The (101̄0) surface of Mg₄PBr₅ (P6̄2m, #189) (13.6 Å thick film) was studied in r2SCAN, where its surface energy equals 0.13 J/m2.
Within PBE, the (112̄0) surface of AlBN₂ (P3m1, #156) (5.7 Å thick film) is found to have a mean distance to the nearest neighbour of 1.586 Å, a distance between the film's outermost nuclei of 4.995 Å and a shortest distance between two atoms of 1.440 Å.
A sheet of Sb2Se2Te (R3m) (2 layers) was studied in PBE+D3 (remark: doubtful), where its electron affinity equals 4.21 eV.
The (101) surface of L10 PdPt (P4/mmm) (11.2 Å film) was studied in LDA (remark: doubtful: it includes the strain energy of another functional's geometry), where its surface energy equals 2.13 J/m2.
In experiments on LaB6 (Pm-3m), the volume is 10.26 Å³/atom (diffraction). lanthanum hexaboride (Pm3̄m, #221) was studied in PET-OMAD-S (machine-learned potential), where its volume equals 10.3 Å³/atom.
Within PBEsol, a thin (110)-oriented layer of Al₂NiRu (~10 Å thick) is found to have a lattice constant a of 4.202 Å, a lattice constant b of 5.675 Å, a mean distance to the nearest neighbour of 2.487 Å and a height between the outermost atoms of 8.425 Å.
Neutral Hᵢ in ordered Zr₀.₅Hf₀.₅SSe (P3̄m1, #164) (vs. pure elements, 24 atoms/cell) was studied in r2SCAN (remark: doubtful: it includes the strain energy of another functional's geometry), where its formation energy equals 0.91 eV.
Within PBEsol, the (100) surface of ordered Ga₀.₅Al₀.₅N (P4̄m2, #115) (7.9 Å thick film) is found to have an ionization potential of 5.59 eV.
KCsSBr₃I₃ (R3m, #160) was studied in LDA (remark: doubtful: the cell and its end members may not have kept one structure), where its energy of mixing from K2SBr3I3 and Cs2SBr3I3 in the R3m structure equals 2.274 meV/atom.
Measurements on ZnTe (F-43m) find a band gap of 2.26 eV. Within HSE06@PBE, zinc telluride is found to have a calculated smallest direct gap of 1.946 eV.
The (11-20) surface of HgZnSe2 (P3m1) (6.2 Å film) was studied in PBEsol, where its surface energy equals 0.23 J/m2.
The (010) surface of CrB-type zirconium monosilicide (19.9 Å thick film) was studied in WC, where its work function equals 3.27 eV.
When AlAs (F-43m) is measured, the band gap is 2.15 eV (300 K). aluminum arsenide (Cmc2₁, #36) was studied in PBEsol+D3, where its calculated band gap equals 1.72 eV.
Zn4CdS4Se (Cm) was studied in PBEsol, where its volume equals 20.9 Å³/atom.
Within PBE, a neutral Ge vacancy (site 1 of 3) in Si2CGe (P3m1) (36-atom cell, from the pure elements) (remark: doubtful) is found to have a formation energy of -0.26 eV.
Within r2SCAN+D3(BJ), neutral Snᵢ in alpha-tin monoxide (P4/nmm, #129) (32-atom host supercell, O-rich regime) (remark: doubtful: it includes the strain energy of another functional's geometry) is found to have a formation energy of 7.15 eV.